Crystal & Space group & Functional & Remark & Result & measured \\
\hline
TiS₃ & P2₁/m & r2SCAN & - & lattice parameter a 5.035 angstrom; unit-cell parameter b 3.414 angstrom; lattice parameter c 9.043 angstrom; unit-cell angle β 97.44 degrees & a = 4.948, b = 3.379, c = 8.748 Å (single crystal, single-crystal X-ray diffraction, on the paper's own axes) \\
Zr₂Co & I4/mcm & LDA & - & lattice parameter a 6.206 angstrom; lattice parameter c 5.323 angstrom & a = 6.36, c = 5.509 Å (polycrystal, powder XRD) \\
vulcanite CuTe & Pmmn & HSE06+D3 & - & lattice parameter a 3.026 angstrom; unit-cell parameter b 4.043 angstrom; lattice parameter c 6.697 angstrom & a = 3.154, b = 4.093, c = 6.962 Å (vulcanite, orthorhombic Pmmn, on the paper's own axes) \\
hexagonal Ce₂O₃ & - & vdW-DF2 & - & lattice parameter a 3.942 angstrom; lattice parameter c 6.304 angstrom & a = 3.88, c = 6.06 Å (D5_2 type, trigonal) \\
ferroelectric LiTaO3 & R3c & BLYP & - & lattice parameter a 5.232 angstrom; lattice parameter c 14.052 angstrom & a = 5.154, c = 13.781 Å (298 K, melt Ta/Li ratio 0.95) \\
filled skutterudite CeFe₄P₁₂ & - & OFR2 & - & lattice parameter a 7.756 angstrom & a = 7.792 Å (filled skutterudite, X-ray diffraction) \\
inverse spinel MgIn₂S₄ & Imma & LAK & - & lattice parameter a 7.714 angstrom; unit-cell parameter b 7.629 angstrom; lattice parameter c 10.811 angstrom & - \\
CsSbS2 & P21/c & optB88-vdW & - & lattice parameter a 7.625 angstrom; unit-cell parameter b 9.762 angstrom; lattice parameter c 7.184 angstrom; unit-cell angle β 102.06 degrees & a = 7.715, c = 7.059 Å (structure determination, on the paper's own axes) \\
Fe2BP3O12 & P63/m & rev-vdW-DF2 & - & lattice parameter a 8.040 angstrom; lattice parameter c 7.467 angstrom & a = 8.035, c = 7.416 Å (hexagonal, single crystal) \\
BaTi₄O₉ & Pmmn & PBE0 & - & lattice parameter a 3.772 angstrom; unit-cell parameter b 14.545 angstrom; lattice parameter c 6.309 angstrom & a = 3.794, b = 14.527, c = 6.293 Å (on the paper's own axes) \\
Na₃AlF₆ & P2₁/c & rVV10 & - & lattice parameter a 5.406 angstrom; unit-cell parameter b 5.632 angstrom; lattice parameter c 9.450 angstrom; unit-cell angle β 124.54 degrees & a = 5.414 Å (monoclinic alpha phase, 295 K, P21/n setting, diffraction, on the paper's own axes) \\
RbPb₂Cl₅ & P2₁/c & optB88-vdW & - & lattice parameter a 9.013 angstrom; unit-cell parameter b 7.999 angstrom; lattice parameter c 12.559 angstrom; unit-cell angle β 90.20 degrees & - \\
CsCl-type TiRu & - & r2SCAN0 & - & lattice parameter a 3.053 angstrom & a = 3.067 Å (B2) \\
MgBr2 & P-3m1 & RPBE & - & lattice parameter a 3.952 angstrom; lattice parameter c 7.840 angstrom & a = 3.839 Å (CdI2 type) \\
NaCl-type LaP & - & PBE0 & - & lattice parameter a 6.055 angstrom & a = 6.01 Å (rock-salt) \\
face-centered cubic Pt & - & HSEsol & - & lattice parameter a 3.904 angstrom & a = 3.92 Å (fcc) \\
BaMn2As2 & I4/mmm & r2SCAN+D3 & - & lattice parameter a 4.135 angstrom; lattice parameter c 13.382 angstrom & a = 4.169, c = 13.473 Å (tetragonal ThCr2Si2-type, single crystal, 293 K, single-crystal x-ray diffraction) \\
Cs₂ZnGe₃S₈ & P2₁/c & SCAN & it relaxed far from the starting structure & lattice parameter a 7.291 angstrom; unit-cell parameter b 17.044 angstrom; lattice parameter c 15.441 angstrom; unit-cell angle β 124.09 degrees & - \\
B20 FeSi & - & HSE06 & - & lattice parameter a 4.502 angstrom & a = 4.483 Å \\
δ-TiH₂ & Fm-3m & revPBE+D3 & - & lattice parameter a 4.312 angstrom & a = 4.454 Å (high-temperature form, above 37 C) \\
B2 LaAg & - & AM05 & - & lattice parameter a 3.762 angstrom & a = 3.79 Å (CsCl type) \\
Sr2SnS3F2 & Pnma & vdW-DF-cx & - & lattice parameter a 5.905 angstrom; unit-cell parameter b 18.868 angstrom; lattice parameter c 5.891 angstrom & a = 5.936, b = 18.842, c = 5.949 Å (diffraction, on the paper's own axes) \\
Tm2ZnS4 & Pnma & BEEF-vdW & - & lattice parameter a 13.424 angstrom; unit-cell parameter b 7.806 angstrom; lattice parameter c 6.320 angstrom & a = 13.308, b = 7.769, c = 6.285 Å (diffraction, on the paper's own axes) \\
La₂S₃ & Pnma & rev-vdW-DF2 & - & lattice parameter a 7.558 angstrom; unit-cell parameter b 4.142 angstrom; lattice parameter c 15.777 angstrom & a = 7.66, b = 4.22, c = 15.95 Å (diffraction, on the paper's own axes) \\